{"compound": "cubic LAO", "system": "-1.5% axial strain in the [110] direction", "method": "GW (G0W0 from PBE)", "calculated smallest direct gap [eV]": 4.774, "lab value": "unstrained LaAlO3 (perovskite, R-3c): band gap 5.6 eV"}
{"compound": "TaMo2ReS8", "space_group": "Pmm2", "system": "-1% (010) biaxial strain", "method": "DFT (LDA)", "calculated smallest direct gap [eV]": 1.386}
{"compound": "CsGaS2-mC16", "system": "+1.2% (001) biaxial strain", "method": "HSE06@PBE", "calculated smallest direct gap [eV]": 3.997}
{"compound": "gallium antimonide-I", "system": "at 2 GPa", "method": "hybrid DFT (HSE06)", "calculated smallest direct gap [eV]": 1.073, "lab value": "GaSb (zincblende, F-43m) at ambient pressure: band gap 0.75 eV (300 K, direct)"}
{"compound": "B1 strontium telluride", "method": "GW (G0W0 from PBE)", "calculated smallest direct gap [eV]": 3.591, "lab value": "smallest direct gap 3.6 eV (optical spectroscopy)"}
{"compound": "GaAlN2", "space_group": "Pmn2_1", "method": "DFT (PBEsol)", "calculated smallest direct gap [eV]": 2.895}
{"compound": "Mg3ZnSe4", "space_group": "R-3m", "system": "sheared by +6.75% between the [0001] and [1-100] axes", "method": "DFT (PBEsol)", "calculated smallest direct gap [eV]": 0.997}
{"compound": "Mo2Se3Te", "space_group": "P3m1", "system": "-3% biaxial strain in the (0001) plane, other dimensions held", "method": "hybrid DFT (HSE06)", "calculated smallest direct gap [eV]": 1.554, "lab value": "Mo2Se3Te (alloy, P63/mmc): optical gap 1.42 eV (1 layer, photoluminescence peak)"}
{"compound": "Zn2SSe", "space_group": "P-4m2", "system": "under uniaxial strain of +2.4% in the [001] direction, other dimensions fixed", "method": "GLLB-SC", "calculated smallest direct gap [eV]": 2.463}
{"compound": "Cu2AlGaS4", "space_group": "I-4", "system": "-1% (001) biaxial strain", "method": "PBE0", "calculated smallest direct gap [eV]": 3.143}
{"compound": "α-tin monoxide", "space_group": "P4/nmm", "system": "+2.4% equibiaxial strain in (001), other strain components zero", "method": "PBE+D3(BJ)", "calculated smallest direct gap [eV]": 1.933, "lab value": "unstrained SnO (P4/nmm): smallest direct gap 2.27 eV"}
{"compound": "Ba2ZrTiO6", "space_group": "P4/mmm", "method": "GW (G0W0 from PBE)", "calculated smallest direct gap [eV]": 3.775}
{"compound": "PdSO", "space_group": "R3m", "method": "TASK", "calculated smallest direct gap [eV]": 1.207}
{"compound": "ZrTiO4 (zirconium titanate)", "space_group": "P-4m2", "system": "at 4 GPa", "method": "DFT (PBEsol)", "calculated smallest direct gap [eV]": 2.404, "lab value": "ZrTiO4 (alloy, Pbcn) at ambient pressure: band gap 3.65 eV (diffuse reflectance at room temperature)"}
{"compound": "RbScTi2O6", "space_group": "I-42m", "system": "at 10 GPa", "method": "GLLB-SC", "calculated smallest direct gap [eV]": 4.100}
{"compound": "Lu3InGaN5", "space_group": "R3m", "method": "HSE03", "calculated smallest direct gap [eV]": 2.521}
{"compound": "InAl2BP4", "space_group": "R3m", "system": "using the InAl2BAs4 cell parameters", "method": "r2SCAN+D3(BJ)-ATM", "calculated smallest direct gap [eV]": 0.372}
{"compound": "LuAlO3 (LuAP)", "space_group": "Imma", "system": "sheared by +3% between the [100] and [010] axes", "method": "PBE0@PBE", "calculated smallest direct gap [eV]": 7.163}
{"compound": "CdMg3S3Te", "space_group": "P3m1", "system": "-1% (0001) biaxial strain", "method": "DFT (LDA)", "calculated smallest direct gap [eV]": 0.617}
{"compound": "GeSi7C8", "space_group": "P3m1", "system": "+0.75% axial strain in the [0001] direction", "method": "DFT (PBE)", "calculated smallest direct gap [eV]": 3.311}
{"compound": "CsPbI2Br perovskite", "space_group": "P4/mmm", "method": "B3PW91", "calculated smallest direct gap [eV]": 2.367}
{"compound": "Al2SeS", "space_group": "P-3m1", "method": "HSE06@PBE", "calculated smallest direct gap [eV]": 3.132}
{"compound": "K3ZnH5", "space_group": "I4/mcm", "system": "+1.5% equibiaxial strain in (001), other strain components zero", "method": "HSE06@PBE", "calculated smallest direct gap [eV]": 4.843}
{"compound": "rhombohedral aluminum carbide", "system": "+2.4% (11-20) biaxial strain", "method": "WC", "calculated smallest direct gap [eV]": 1.747}
{"compound": "B4AlSbAs4", "space_group": "Cm", "system": "+4.5% shear strain between [010] and [001]", "method": "DFT (PBE)", "calculated smallest direct gap [eV]": 0.838}
{"compound": "Cd2Zn3S3Se2", "space_group": "R3m", "method": "DFT (LDA)", "calculated smallest direct gap [eV]": 1.334}
{"compound": "In2SeS", "space_group": "P6_3mc", "system": "at 4 GPa", "method": "HSE06@PBE", "calculated smallest direct gap [eV]": 1.504}
{"compound": "PbSi5N8", "space_group": "R-3m", "method": "PBE0@PBE", "calculated smallest direct gap [eV]": 2.974}
{"compound": "Te8S", "space_group": "C2", "method": "HSE06@PBE", "calculated smallest direct gap [eV]": 0.529}
{"compound": "InGa3Se4", "space_group": "P3m1", "method": "PBE+D3(BJ)", "calculated smallest direct gap [eV]": 0.537}
{"compound": "hexagonal GST-147", "space_group": "P-3m1", "system": "+1% equibiaxial strain in (0001), other strain components zero", "method": "DFT (LDA)", "remark": "doubtful: the gap is so narrow that the bands may be crossed or inverted", "calculated smallest direct gap [eV]": 0.101}
{"compound": "wurtzite gallium nitride", "space_group": "P6_3mc", "method": "GW (G0W0 from LDA)", "calculated smallest direct gap [eV]": 3.454, "lab value": "band gap 3.4 eV (2H)"}